* Ga₃AlP₄ [Amm2, orthorhombic]: DFT (r2SCAN) calculated bandgap energy 1.87 eV
* Nb₂GaAl₃ [R3̄m, rhombohedral], at 3 gigapascals: DFT (r2SCAN) volumetric change -1.894 %
* Mg2RhAl3 [P63/mmc]: DFT (PBEsol) average DOS within approximately ±0.4 eV of the Fermi level 0.382 states/eV per atom
* NbCuRhAl [P4mm, tetragonal]: PET-MAD-S 1.6 (machine-learned potential) V/N 14.2 Å³ per atom
* MoWV₄ [F4̄3m, cubic]: DFT (r2SCAN) average DOS within approximately ±0.2 eV of the Fermi level 0.527 states/eV per atom
* Ca₂BeN₂ [I4/mmm, tetragonal]: PBE0-1/3 calculated minimum direct energy gap 3.375 eV
* MgBi₂O₆ [P4₂/mnm, tetragonal], uniaxial strain ∥ [001]: +3%, transverse dimensions constant: PET-OMat-S+D3(BJ) (machine-learned potential) lowest optical-branch frequency at the BZ center (negative for an imaginary mode) -46.28 cm-1
* NiAs-type NbS [P6₃/mmc, hexagonal]: hybrid DFT (HSE06) V/N 15.2 Å³ per atom; vs experiment: volume = 15.42 Å³/atom (diffraction)
* Ni₅Sb [Cmmm, orthorhombic]: hybrid DFT (HSE06) average DOS within approximately ±0.4 eV of the Fermi level 0.671 states/eV per atom
* Mg₆GaSn [P4/mmm, tetragonal]: SevenNet-l3i5 (machine-learned potential) V/N 21.7 Å³ per atom
* Sr2NH [P-3m1]: DFT (r2SCAN) crystal density 4.014 g/cm^3, nearest-neighbor distance averaged over all atoms 2.636 angstrom, a 3.723 angstrom, c lattice constant 6.559 angstrom, mean Sr-site bond distance (CN = 6) 2.710 angstrom
* CdZn₃STe₃ [R3m, rhombohedral]: DFT (r2SCAN) crystal density 5.430 g/cm^3, nearest-neighbor distance averaged over all atoms 2.516 angstrom, a 8.529 angstrom, c lattice constant 10.54 angstrom, mean Zn-site bond distance (CN = 4) 2.588 angstrom
* B2 IrAl: MACE-MPA-0 (machine-learned potential) formation enthalpy -0.96 eV/atom; vs experiment: formation enthalpy = -185.5 kJ/mol (powder, direct synthesis calorimetry)
* La₂NiZn [Amm2, orthorhombic]: SevenNet-l3i5 (machine-learned potential) (remark: doubtful: it relaxed to a cell whose proportions differ from the given one's by over 8%) bulk modulus B 52 GPa
* Au₂HgGeS₂Te₂ [C2, monoclinic]: DFT (PBEsol) (remark: doubtful) average electron effective mass 0.29 m0
* TaZr₂Mn [Immm, orthorhombic]: DFT (LDA) V/N 17.1 Å³ per atom